Simulation summary

formula  space group  system  experimental value  theory  remark  result
monoclinic MnMoGe₂  P2₁, No. 4  -1% biaxial strain in the (001) plane  -  LDA  -  density of states within about 0.2 eV of the Fermi level 0.723 states/eV per atom; spin polarisation near the Fermi level 3.92 %; largest spin moment on one atom 2.178 μB
orthorhombic AuCuSn₈  C222, No. 21  +2% uniaxial strain along [100], other dimensions held  -  r2SCAN  doubtful  density of states within about 0.2 eV of the Fermi level 0.436 states/eV per atom
LuOs2Si2  I4/mmm  +3% biaxial strain in the (100) plane  -  PBEsol+SOC  -  density of states within about 0.2 eV of the Fermi level 0.602 states/eV per atom
hexagonal YNi₅  P6/mmm, No. 191  -  -  AM05  -  density of states within about 0.2 eV of the Fermi level 1.074 states/eV per atom; spin polarisation near the Fermi level -19.14 %; largest spin moment on one atom 0.330 μB
trigonal TiMoCN  P3m1, No. 156  +1% uniaxial strain along [0001], other dimensions held  -  PBEsol  -  density of states within about 0.2 eV of the Fermi level 0.892 states/eV per atom; mean Fermi velocity 2.581 10⁵ m/s; energy relative to the unstrained cell 1.878 meV/atom; uniaxial stress, positive in tension 5.808 GPa
MnCoPdNi  Pmm2  +2% biaxial strain in the (010) plane  -  r2SCAN  -  density of states within about 0.2 eV of the Fermi level 0.557 states/eV per atom; mean Fermi velocity 4.067 10⁵ m/s; spin polarisation near the Fermi level -51.69 %; largest spin moment on one atom 3.810 μB
Si3Ge2Sn  P3m1  -0.5% uniaxial strain along [0001]  -  PBEsol  -  density of states within about 0.2 eV of the Fermi level 0.078 states/eV per atom
orthorhombic PdCdSi  Fmmm, No. 69  at 4.5 GPa  -  PBEsol  -  density of states within about 0.2 eV of the Fermi level 0.322 states/eV per atom
FeCoPt2  Fm-3m  -  -  PBE  not the ground state  density of states within about 0.2 eV of the Fermi level 1.319 states/eV per atom; mean Fermi velocity 2.657 10⁵ m/s; spin polarisation near the Fermi level -80.38 %; largest spin moment on one atom 2.988 μB
Ga₂SSeTe  -  freestanding sheet  -  PBEsol  -  density of states within about 0.2 eV of the Fermi level 0.251 states/eV per atom
SnHgSeTe  Pmm2  +4.5% uniaxial strain along [010]  -  PBE+D3(BJ)  -  density of states within about 0.2 eV of the Fermi level 0.267 states/eV per atom; mean Fermi velocity 7.362 10⁵ m/s; uniaxial stress, positive in tension 3.329 GPa
collapsed tetragonal LaFe2As2  I4/mmm  -  -  LDA  -  density of states within about 0.2 eV of the Fermi level 0.735 states/eV per atom
tetragonal CoPd₂Ni  P4/mmm, No. 123  -1.5% biaxial strain in the (110) plane  -  PBE  -  density of states within about 0.2 eV of the Fermi level 1.493 states/eV per atom; spin polarisation near the Fermi level -80.89 %; largest spin moment on one atom 1.951 μB; energy relative to the unstrained cell 5.511 meV/atom; mean in-plane stress, positive in tension -4.471 GPa
rhombohedral AuPd₄  R3̄m, No. 166  on the lattice of AuAg4  -  PBE  -  density of states within about 0.2 eV of the Fermi level 1.949 states/eV per atom
BiRuO3  R3c  -  -  AM05  -  density of states within about 0.2 eV of the Fermi level 0.695 states/eV per atom
tetragonal LiCd  P4/mmm, No. 123  on the lattice of LiZn  -  revPBE  -  density of states within about 0.2 eV of the Fermi level 0.256 states/eV per atom; mean Fermi velocity 12.17 10⁵ m/s
Sr2FeVO6  P4/mmm  -  -  PBE  -  density of states within about 0.2 eV of the Fermi level 0.247 states/eV per atom; spin polarisation near the Fermi level -34.32 %; largest spin moment on one atom 3.371 μB
monoclinic PdNi₂  C2/c, No. 15  -  -  PBEsol  -  density of states within about 0.2 eV of the Fermi level 1.620 states/eV per atom; spin polarisation near the Fermi level -79.33 %; largest spin moment on one atom 0.724 μB
Ga2TeS  P4/mmm  -  -  SCAN  -  density of states within about 0.2 eV of the Fermi level 0.305 states/eV per atom; mean Fermi velocity 9.757 10⁵ m/s
delta′-dititanium nitride  -  +0.75% biaxial strain in the (001) plane  -  AM05  -  density of states within about 0.2 eV of the Fermi level 0.437 states/eV per atom; energy relative to the unstrained cell 2.407 meV/atom; mean in-plane stress, positive in tension 3.482 GPa
rhombohedral LiIn  R3̄m, No. 166  -  -  PBEsol+SOC  -  density of states within about 0.2 eV of the Fermi level 0.470 states/eV per atom; energy relative to the Fd-3m structure 108.1 meV/atom
trigonal MgGe₂TiTe₅  P3m1, No. 156  +0.75% shear strain between [1-100] and [0001]  -  LAK  -  density of states within about 0.2 eV of the Fermi level 0.318 states/eV per atom; spin polarisation near the Fermi level 54.40 %; largest spin moment on one atom 0.366 μB
cubic AlBSF₄  F4̄3m, No. 216  -  -  PBEsol  doubtful  density of states within about 0.2 eV of the Fermi level 0.054 states/eV per atom
CsMn2P2  I4/mmm  -0.8% biaxial strain in the (001) plane  CsMn2P2 (I4/mmm): ordered moment = 2.94 μB (for Mn, at 3.5 K, by neutron diffraction, on a powder)  PBEsol  -  density of states within about 0.2 eV of the Fermi level 0.668 states/eV per atom; spin polarisation near the Fermi level -61.67 %; largest spin moment on one atom 1.744 μB; energy relative to the unstrained cell 1.212 meV/atom; mean in-plane stress, positive in tension -1.029 GPa
hexagonal Pt₄GeV  P6̄m2, No. 187  -  -  r2SCAN  doubtful: the average over energy may be far from the value at the Fermi level itself, and can even change the other way  density of states within about 0.2 eV of the Fermi level 0.786 states/eV per atom
ZrN  P63/mmc  -1% biaxial strain in the (11-20) plane  -  WC  -  density of states within about 0.2 eV of the Fermi level 0.264 states/eV per atom
B2 MgAu  Pm3̄m, No. 221  -  -  LDA  -  density of states within about 0.2 eV of the Fermi level 0.264 states/eV per atom; mean Fermi velocity 13.13 10⁵ m/s; shear modulus (Hill average) 34.78 GPa; Young's modulus (Hill average) 93.81 GPa; elastic constant C11 121.8 GPa; elastic constant C12 93.97 GPa
orthorhombic FeCoPtNi  Pmmm, No. 47  -0.8% biaxial strain in the (010) plane  -  PBEsol  -  density of states within about 0.2 eV of the Fermi level 0.724 states/eV per atom; mean Fermi velocity 3.724 10⁵ m/s; spin polarisation near the Fermi level -38.58 %; largest spin moment on one atom 2.841 μB; energy relative to the unstrained cell 1.469 meV/atom; mean in-plane stress, positive in tension -2.372 GPa
cubic Ag₂HgSn  F4̄3m, No. 216  -  -  AM05  -  density of states within about 0.2 eV of the Fermi level 0.406 states/eV per atom; mean Fermi velocity 9.939 10⁵ m/s
tetragonal GeBiGaSe₄  I4̄m2, No. 119  -  -  r2SCAN  -  density of states within about 0.2 eV of the Fermi level 0.219 states/eV per atom
trigonal LiFeS₂  P3̄m1, No. 164  -  -  PBE  -  density of states within about 0.2 eV of the Fermi level 0.838 states/eV per atom; mean Fermi velocity 1.292 10⁵ m/s; spin polarisation near the Fermi level -95.02 %; largest spin moment on one atom 0.891 μB
κ-Fe₃AlC  -  -  -  PBE  -  density of states within about 0.2 eV of the Fermi level 0.936 states/eV per atom; spin polarisation near the Fermi level -57.50 %; largest spin moment on one atom 0.990 μB